Calculated properties

monoclinic Pt<sub>3</sub>LiPd (P2/m) by GGA-PBEsol -> density of states within about 0.4 eV of the Fermi level 0.825 states/eV per atom, energy of mixing from Pt3Pd2 and Pt3Li2 in the R-3m structure -64.53 meV/atom
trigonal Sc<sub>2</sub>InN<sub>3</sub>(10-10) (P-3m1), d<sub>slab</sub> = 11.1 Å by GGA-PBEsol -> calculated smallest direct gap 0.402 eV
SrTe, (110) surface slab, around 9 Å in thickness by GGA-PBE -> electron affinity 2.53 eV
monoclinic ordered Ta<sub>0.375</sub>Nb<sub>0.625</sub>N (Pm) by GGA-PBEsol -> density of states within about 0.4 eV of the Fermi level 0.198 states/eV per atom
GeBiSbSe4 (R3m), Ti substituting for Bi, 1 in 4 by rev-vdW-DF2 -> net spin moment of the cell 0.979 μB, largest spin moment on one atom 0.679 μB
trigonal Pt<sub>2</sub>Ge (P31m), Vac<sub>Ge</sub><sup>0</sup> (site 1 of 2), supercell size: 27 atoms by GGA-PBEsol -> density of states within about 0.4 eV of the Fermi level 0.398 states/eV per atom
cubic SrTiO3 (Pm-3m), Cr substituting for Ti, 1 in 8 by GGA-PBE -> calculated widest gap near the Fermi level 0.917 eV, calculated gap between filled and empty levels 0.000 eV [experiment: undoped SrTiO3 (Pm-3m): band gap = 3.2 eV (powder, photoelectrochemical photocurrent spectrum)]
Sc5GaN6 (P-3m1), neutral Sc vacancy (site 3 of 3), 48-atom cell, from the pure elements by r2SCAN+D3(BJ)-ATM (remark: doubtful: it includes the strain energy of another functional's geometry) -> formation energy 10.61 eV
LaSbTe, (100) film, about 9 Å thick (on the ordered crystal's own axes) by r²SCAN -> ionization potential 4.48 eV
tetragonal BaSc<sub>4</sub>Si<sub>3</sub> (P4/mmm), Vac<sub>Si</sub><sup>0</sup> (5-fold site), supercell size: 32 atoms by r²SCAN -> mean outward shift of the defect site's first shell of neighbours 0.101 Å, largest shift of a host atom 0.189 Å
orthorhombic ordered Ge<sub>0.25</sub>Si<sub>0.75</sub>O<sub>2</sub> (Immm) by GGA-PBE -> lattice constant a 5.497 Å, lattice constant b 6.050 Å, lattice constant c 6.104 Å, density 4.660 g/cm³, mean distance to the nearest neighbour 1.789 Å, mean distance from Si to its 6 nearest neighbours 1.808 Å
monoclinic SrRuBi<sub>2</sub> (C2/m), Vac<sub>Ru</sub><sup>0</sup>, supercell size: 32 atoms by GGA-PBEsol -> mean outward shift of the defect site's first shell of neighbours -0.254 Å, largest shift of a host atom 0.282 Å
monoclinic MgZnCdHgSe<sub>4</sub> (Pm) by r²SCAN -> highest zone-centre vibration of the computed cell 295.4 cm⁻¹, energy of mixing from MgCd2HgSe4 and MgZn2HgSe4 in the Pmm2 structure 1.629 meV/atom
rhombohedral NiBrI (R3m), Cl<sub>Br</sub>, 1 out of 8 by vdW-DF -> net spin moment of the cell 0.000 μB, largest spin moment on one atom 1.317 μB
rhombohedral TiGePTe<sub>2</sub> (R3m), two-dimensional crystal, number of layers: 3 by PBE+D3(BJ) -> density of states within about 0.2 eV of the Fermi level 0.445 states/eV per atom
Ru3Pt (Pm-3m), neutral Ru-on-Pt antisite, 32-atom cell by GGA-PBEsol -> density of states within about 0.4 eV of the Fermi level 1.031 states/eV per atom
trigonal Ga<sub>2</sub>AlAs<sub>3</sub> (P3m1) by GGA-PBEsol -> lattice constant a 4.023 Å, lattice constant c 19.69 Å
beta-Sn(100) (I4<sub>1</sub>/amd), d<sub>slab</sub> = 5.9 Å by GGA-PBE -> mean distance to the nearest neighbour 2.965 Å, distance between the film's outermost nuclei 2.694 Å, shortest distance between two atoms 2.965 Å
orthorhombic IrNiGe<sub>2</sub> (Pmn2<sub>1</sub>) by PET-OMat-S (machine-learned potential) (remark: without LO-TO splitting) -> highest zone-center phonon frequency 273 cm⁻¹
L12 AlCu<sub>3</sub> (Pm-3m), Cd<sub>Cu</sub>, 1 out of 24 by GGA-PBE -> density of states within about 0.4 eV of the Fermi level 0.296 states/eV per atom
orthorhombic In<sub>2</sub>AlNAs<sub>2</sub> (Imm2) by SevenNet-0 (machine-learned potential) (remark: doubtful: it relaxed to a cell whose proportions differ from the given one's by over 8%) -> volume 21.9 Å³ per atom
monoclinic Ti<sub>4</sub>Nb<sub>2</sub>C<sub>3</sub>N<sub>3</sub> (Pm) by GGA-PBEsol -> mean distance from Nb to its 6 nearest neighbours 2.185 Å
Co<sub>3</sub>Se<sub>4</sub>, (001) surface slab, about 11 Å thick, with tellurium in place of the outermost selenium by GGA-PBEsol -> work function 4.64 eV
cubic SrScIr<sub>4</sub> (F-43m), Vac<sub>Sr</sub><sup>0</sup>, relative to the pure elements, supercell of 24 atoms by GGA-PBEsol -> formation energy 2.11 eV
monoclinic TaSnSe<sub>4</sub> (P2/m) by r2SCAN+rVV10 (remark: doubtful: it includes the strain energy of another functional's geometry) -> formation energy -0.64 eV per atom
orthorhombic Ta<sub>2</sub>O<sub>5</sub>(010) (Cmmm), d<sub>slab</sub> = 19.5 Å by HSE06@PBE -> electron affinity 3.97 eV [experiment: Ta2O5 (phase not stated): electron affinity = 3.3 eV]
Sr<sub>2</sub>PbSn<sub>3</sub>O<sub>6</sub>, two-dimensional crystal by r²SCAN (remark: doubtful) -> electron affinity 0.71 eV
trigonal Au<sub>3</sub>AgIn(11-20) (P3m1), d<sub>slab</sub> = 4.6 Å by DFT-LDA (remark: doubtful: it includes the strain energy of another functional's geometry) -> surface energy 1.18 J/m²
marcasite-type OsP<sub>2</sub>(010), d<sub>slab</sub> = 14.7 Å by r²SCAN -> surface energy 2.00 J/m²
orthorhombic SrIn<sub>2</sub>Al<sub>2</sub> (Imm2) by r2SCAN+rVV10 -> density of states within about 0.2 eV of the Fermi level 0.236 states/eV per atom
rock-salt LiCl by r²SCAN -> volume 16.5 Å³ per atom [experiment: volume = 17.00 Å³/atom (diffraction)]
hexagonal CdSe(10-10), d<sub>slab</sub> = 7.6 Å by HSE06+D3(BJ) -> ionization potential 6.28 eV [experiment: CdSe (wurtzite, P63mc): ionisation energy = 6.5 eV]